{"compound": "WIr₂", "space_group": "P2₁/m", "method": "r²SCAN, from the Fermi surface", "mean plasma frequency [eV]": 2.57}
{"compound": "ZrMoSe", "space_group": "P4/nmm", "method": "r2SCAN", "calculated energy band gap [eV]": 0.00}
{"compound": "SiSe₂", "space_group": "P2₁/c", "method": "HSE06+D3", "net spin moment [Bohr magnetons per atom]": 0.00}
{"compound": "NiCd4", "space_group": "Im-3m", "system": "(211) surface, no spin", "method": "r2SCAN", "workfunction [eV]": 4.10}
{"compound": "W₂Tc₃ (301)", "space_group": "P4₂/mnm", "method": "r2SCAN", "workfunction [eV]": 4.48}
{"compound": "VP2O7", "space_group": "P-1", "method": "r²SCAN+U", "mean atomic volume [Å³ per atom]": 13.9, "observed": "volume 13.61 Å³/atom (293 K, diffraction)"}
{"compound": "Mn₂Al₃Si₂", "space_group": "Cm", "method": "r2SCAN", "theoretical density [g/cc]": 4.45, "E_compound − E_competing phases [meV atom⁻¹]": 130, "cohesive energy (E_coh) [eV atom⁻¹]": 3.94, "total density of states (TDOS) at EF [per eV per atom]": 0.28}
{"compound": "Zn10InGa3O16", "space_group": "P2/m", "method": "r2SCAN", "ΔHf [eV atom⁻¹]": -1.76}